DFT results

PET-MAD-S 1.6 (machine-learned potential) run on MgRh6P4 (space group No. 187), (0001) biaxial strain, ε = -1% finished: atomic volume = 13.6 Å3/atom; vs experiment: unstrained MgRh6P4 (P-6m2): volume 13.69 Å³/atom (diffraction)
DFT-PBE run on InAlO3 (space group No. 161), in the GaAlO3 lattice finished: calculated direct band gap = 2.834 eV
DFT (r2SCAN) run on chalcopyrite AgGaSe2 (space group I-42d), -3.6% biaxial strain in the (001) plane finished: atomic volume = 24.3 Å3/atom; vs experiment: unstrained AgGaSe2 (I-42d): volume 24.42 Å³/atom (diffraction)
SevenNet-0 (machine-learned potential) run on ScAgF4 (space group No. 166) finished: lowest optical phonon frequency at Γ (imaginary shown as negative) = 69.97 cm^-1